Relaxed structures from a DFT study of interstitial Pt in AlSb (F-43m)

They can include metastable forms and reference structures, such as a clean host or a free molecule. Learned potentials proposed many of the starting structures, and made any amorphous part.

A periodic cell (Al27PtSb27, charge +2, net moment 2 μB), relaxed in DD-RSH-CAM:
55
Lattice="9.2372 0 -9.2372 0 9.2372 -9.2372 9.2372 9.2372 0" pbc="T T T"
Sb 10.765 10.759 -16.904
Sb 13.852 13.656 -16.902
Sb 17.098 16.931 -16.871
Pt 14.677 16.087 -16.078
Al 9.23 12.313 -15.378
Sb 10.808 7.706 -13.805
Sb 7.706 10.741 -13.816
Sb 13.842 10.736 -13.815
Sb 10.809 13.839 -13.824
Sb 16.915 13.861 -13.845
Sb 13.889 16.932 -13.66
Al 9.251 9.222 -12.272
Al 6.147 12.312 -12.293
Al 12.339 12.303 -12.277
Al 18.443 12.313 -12.318
Al 9.222 15.386 -12.298
Al 6.218 6.115 -12.201
Sb 10.727 4.636 -10.796
Sb 13.831 7.69 -10.76
Sb 4.618 10.758 -10.76
Sb 10.771 10.785 -10.75
Sb 16.873 10.797 -10.794
Sb 10.758 16.914 -10.763
Sb 7.717 7.707 -10.715
Sb 7.696 13.838 -10.713
Sb 13.843 13.85 -10.728
Al 18.467 9.319 -9.314
Al 6.15 3.088 -9.198
Al 9.223 6.139 -9.195
Al 3.079 6.171 -9.205
Al 15.352 6.183 -9.219
Al 6.138 9.22 -9.2
Al 12.306 9.232 -9.216
Al 9.243 12.305 -9.182
Sb 7.692 4.607 -7.664
Sb 4.618 7.683 -7.666
Sb 10.761 7.691 -7.693
Sb 7.706 10.736 -7.681
Sb 13.833 10.783 -7.692
Sb 10.795 13.85 -7.679
Al 12.3 6.182 -6.173
Al 15.357 9.263 -6.173
Al 3.088 3.087 -6.135
Al 0.083 6.116 -6.067
Al 6.149 6.139 -6.135
Al 3.085 9.22 -6.145
Al 9.216 9.193 -6.136
Al 6.202 12.225 -6.081
Sb 10.729 10.796 -4.652
Sb 4.621 4.605 -4.592
Sb 7.687 7.666 -4.597
Al 2.971 0.082 -3.054
Al 3.09 6.14 -3.062
Al 6.148 9.193 -3.065
Al 2.972 3.05 -0.08

A periodic cell (Al27PtSb27, charge +2), relaxed in DD-RSH-CAM:
55
Lattice="9.2372 0 -9.2372 0 9.2372 -9.2372 9.2372 9.2372 0" pbc="T T T"
Sb 10.784 10.772 -16.897
Sb 13.859 13.69 -16.892
Sb 17.103 16.887 -16.94
Pt 14.656 16.081 -16.1
Al 9.212 12.297 -15.372
Sb 10.798 7.694 -13.811
Sb 7.673 10.7 -13.846
Sb 13.837 10.742 -13.819
Sb 10.784 13.8 -13.833
Sb 16.918 13.86 -13.841
Sb 13.816 16.882 -13.656
Al 9.242 9.227 -12.281
Al 6.152 12.297 -12.311
Al 12.336 12.308 -12.271
Al 18.449 12.327 -12.311
Al 9.225 15.398 -12.297
Al 6.194 6.118 -12.212
Sb 10.739 4.634 -10.784
Sb 13.839 7.696 -10.768
Sb 16.881 10.793 -10.796
Sb 10.764 16.915 -10.759
Sb 7.711 7.695 -10.725
Sb 4.624 10.771 -10.738
Sb 10.773 10.77 -10.748
Sb 7.685 13.802 -10.734
Sb 13.845 13.837 -10.716
Al 9.244 0.12 -9.285
Al 12.241 3.078 -9.286
Al 6.154 3.083 -9.194
Al 9.226 6.148 -9.197
Al 3.082 6.17 -9.203
Al 15.423 6.239 -9.241
Al 6.145 9.218 -9.203
Al 12.312 9.233 -9.21
Al 9.25 12.309 -9.187
Sb 7.693 4.603 -7.665
Sb 4.62 7.683 -7.665
Sb 10.752 7.697 -7.685
Sb 7.702 10.743 -7.686
Sb 13.848 10.763 -7.676
Sb 10.807 13.837 -7.678
Al 15.358 9.213 -6.173
Al 3.091 3.081 -6.131
Al 0.073 6.117 -6.091
Al 6.149 6.14 -6.135
Al 12.277 6.234 -6.104
Al 3.082 9.219 -6.14
Al 9.209 9.207 -6.138
Al 6.199 12.245 -6.085
Sb 4.62 4.602 -4.591
Sb 7.685 7.667 -4.599
Sb 10.727 10.792 -4.642
Al 3.089 6.148 -3.059
Al 6.147 9.208 -3.075
Al 3.004 0.119 -3.045
